DFT results

1. GeSSe, sheet: DFT (PBE) (remark: doubtful) valence band maximum below the vacuum level 6.0 eV
2. rhombohedral BiLiO3 (space group R-3c, rhombohedral): PBE0@PBE theoretical minimum vertical band gap 2.419 eV; vs expt.: BiLiO3 (Pccn): optical gap = 1.8 eV (diffuse reflectance)
3. trigonal Cd6S2Se3Te (space group P31m, trigonal), -1.2% strain applied along the [0001] axis: HSE06@PBE theoretical band gap 1.7 eV
4. orthorhombic PtSn2Cs2S4 (space group Fmmm, orthorhombic): r2SCAN meta-GGA average DOS within approximately ±0.2 eV of the Fermi level 0.583 states/eV per atom
5. tetragonal SnTaBa2O6 (space group P4/mmm, tetragonal), (100) in-plane biaxial strain of -1.2%: DFT (PBEsol) E(ε) − E(0) 4.153 meV per atom, mean in-plane normal stress in the tension-positive convention -3.303 GPa
6. huntite-type Fe3ErB4O12 (space group R32, rhombohedral): PBE+U heat of formation -2.6 eV atom⁻¹
7. hexagonal TiBaTe3 (space group P63/mmc, hexagonal): MS2 average DOS within approximately ±0.2 eV of the Fermi level 0.402 states/eV per atom
8. monoclinic ZnCd2Te3 (space group Cm, monoclinic), +0.5% strain applied along the [001] axis: mBJ harmonic mean of the directional hole effective masses 0.321 m_0
9. WMoTe4 (space group P-6m2): rev-vdW-DF2 (remark: doubtful) harmonic mean of the directional hole effective masses 1.285 m_0
10. cubic Na4H3F (space group Pm-3m, cubic), +0.5% strain applied along the [110] axis: rev-vdW-DF2 (remark: doubtful) harmonic mean of the directional hole effective masses 1.484 m_0
11. zinc-blende GaAs (space group F-43m, cubic): DFT (PBE) G_Hill 40.52 GPa, modulus of elasticity (Hill average) 99.41 GPa, elastic stiffness constant C11 99.04 GPa, elastic stiffness constant C12 41.39 GPa, elastic stiffness constant C44 50.91 GPa, ν_VRH 0.227; vs expt.: shear modulus = 46.6 GPa, Young's modulus = 120.4 GPa (zincblende, isotropic polycrystal average), C11 = 117.6 GPa (single crystal), C12 = 53.8 GPa (zincblende, 300 K, recommended value), C44 = 59.4 GPa (zincblende, single crystal, pure), Poisson's ratio = 0.24
12. cubic ordered GaAs0.25P0.75 (space group P-43m, cubic), -2.4% strain applied along the [110] axis: DFT (PBE) harmonic mean of the directional hole effective masses 0.170 m_0, E(ε) − E(0) 5.212 meV per atom, longitudinal stress in uniaxial tension (+) or compression (−) -3.159 GPa